tetragonal LaVO₄ / r²SCAN0 / theoretical VBM–CBM gap: 5.58 eV [experimental value: LaVO4 (P21/c): optical gap = 3.4 eV (roughly, from a Tauc plot that assumes an indirect gap, at room temperature, by diffuse reflectance, on a polycrystal)]
triclinic niobium titanium tin sulfide Nb₂TiSnS₈ (P1̄, no. 2), +3% [001] uniaxial strain / rVV10 / wavenumber of the lowest-lying optical phonon at the Brillouin zone centre (negative if imaginary): -103.6 cm⁻¹
Cu3Au-type Ni₃In, -2.4% [001] uniaxial strain / WC / D(E) averaged from about 0.2 eV below to about 0.2 eV above E_F: 1.034 states/eV per atom / average Fermi velocity: 2.306 10⁵ m/s / spin polarization near E_F: -46.11 % / largest local magnetic moment (spin contribution): 0.266 Bohr magnetons
monoclinic Ca₂Fe₂Ge₂C (C2/m, no. 12) / r2SCAN / wavenumber of the lowest-lying optical phonon at the Brillouin zone centre (negative if imaginary): 124.4 cm⁻¹